Computed values

Calculations on a sheet of W2MoS5Se with r²SCAN+rVV10 (remark: doubtful) yield an E<sub>vac</sub> − E<sub>CBM</sub> of 4.24 eV.
Calculations on Ca<sub>2</sub>AsH in P4/mmm, No. 123 with PBEsol yield a formation energy of -0.92 eV/atom.
Calculations on ordered Hg<sub>0.5</sub>Cd<sub>0.5</sub>S in Cm, No. 8 with PBE yield a formation energy of -0.40 eV/atom.
With HSE06, we obtain for InGaN2 in P3m1 a calculated band-gap energy of 1.43 eV. As measured, In0.5Ga0.5N (alloy, wurtzite, P63mc) has a band gap of 1.75 eV (film, 295 K, optical absorption).
With optB88-vdW, we obtain for Zr<sub>2</sub>N<sub>2</sub>ClBr in Pmm2, No. 25 (remark: doubtful) an orientationally averaged effective hole mass (harmonic average) of 0.718 m_e.
With PBEsol, we obtain for LaPrZn<sub>6</sub>Si<sub>4</sub> in P6/mmm, No. 191 (-2.4% biaxial strain in the (0001) plane) a V/N of 16.9 Å³/atom.
Calculations on Mn<sub>6</sub>InSb in P-6m2, No. 187 (no spin) with MS2 (remark: doubtful: it includes the strain energy of another functional's geometry) yield an energy difference ΔE with respect to the ferromagnetically initialised state of 534.5 meV per Mn atom.
With PET-OMAD-S (machine-learned potential), we obtain for Sc<sub>4</sub>AlGaN<sub>6</sub> in P4/nmm, No. 129 (-1.5% biaxial strain in the (100) plane) an E(ε) − E(0) of 7.544 meV per atom and an average in-plane stress (tensile positive) of -7.775 GPa.
With PBE, we obtain for tetragonal HfO<sub>2</sub> a V/N of 11.3 Å³/atom. Measurements on HfO2 (P21/c) find a volume of 11.53 Å³/atom (diffraction).
With LDA, we obtain for Cd<sub>2</sub>InVO<sub>6</sub> in C2/m, No. 12 (-2% uniaxial strain along [001]) a calculated smallest direct gap of 1.148 eV.
Calculations on C15 LaNi<sub>2</sub> in Fd-3m, No. 227 (-1.5% biaxial strain in the (001) plane) with PET-OMAD-S (machine-learned potential) yield a frequency of the lowest Γ-point optical mode (negative values denote imaginary frequencies) of 94.61 cm-1.
With r2SCAN, we obtain for HfWO<sub>5</sub> in C2, No. 5 (+3.6% biaxial strain in the (100) plane, other dimensions held) a nearest-neighbor distance averaged over all atoms of 1.911 Å, a shortest W–neighbor distance in the first coordination shell of 1.774 Å and a maximum distance from W to its first-shell neighbors of 2.136 Å.
With r²SCAN+D3(BJ), we obtain for Ti<sub>2</sub>Sn<sub>2</sub>S<sub>5</sub>Se<sub>3</sub> in Pm, No. 6 (-1.6% uniaxial strain along [100]) an a-axis length of 6.258 Å, a lattice parameter b of 3.597 Å, a unit cell dimension c of 11.92 Å, a ρ of 4.520 g/cm³, a nearest-neighbor distance averaged over all atoms of 2.499 Å and a shortest Sn–neighbor distance in the first coordination shell of 2.539 Å.
With PBE, we obtain for W<sub>4</sub>MoCAs<sub>4</sub> in P3m1, No. 156 a V/N of 15.0 Å³/atom.
Calculations on ordered Hg<sub>0.25</sub>Zn<sub>0.75</sub>Te in Amm2, No. 38 with PBEsol yield an orientationally averaged effective hole mass (harmonic average) of 0.110 m_e.
With HSE06@PBE, we obtain for RuIn<sub>3</sub> in P4<sub>2</sub>/mnm, No. 136 (+2.4% biaxial strain in the (001) plane) (remark: doubtful: the step to a band edge, which was taken from another method's bands, may not hold here) a calculated band-gap energy of 0.38 eV.